Compound; Symmetry; Case; Method; Energy above the Pourbaix hull at pH = 7 and E = 1.23 V [eV per atom]; Dissolved plus gaseous atom fraction on an O- and H-free basis (pH = 7, E = 1.23 V) [%]; PBR based on oxygen-containing solid products (pH 7, 1.23 V)
AlMoReO8; P-1; pH: 7; a Pourbaix diagram (r2SCAN, with tabulated energies of ions and oxides); 0.13; 67; 0.3
Zn(OH)2 (zinc hydroxide); Cmc2_1; pH: 7; a Pourbaix diagram (r2SCAN+rVV10, with tabulated energies of ions and oxides); 0.06; 100; 0.0
Mg2Zn5Ge4TeO18; P3; pH: 7; a Pourbaix diagram (r2SCAN, with tabulated energies of ions and oxides); 0.06; 67; 0.4
K2TaSbO6; Fm-3m; pH: 7; a Pourbaix diagram (r2SCAN, with tabulated energies of ions and oxides); 0.11; 70; 0.4
MgAl2Te4; P3m1; pH: 7; a Pourbaix diagram; 4.63; 71; 0.4
Na5O(OH)3; Cm; pH: 7; a Pourbaix diagram (r2SCAN, with tabulated energies of ions and oxides); 0.66; 100; 0.0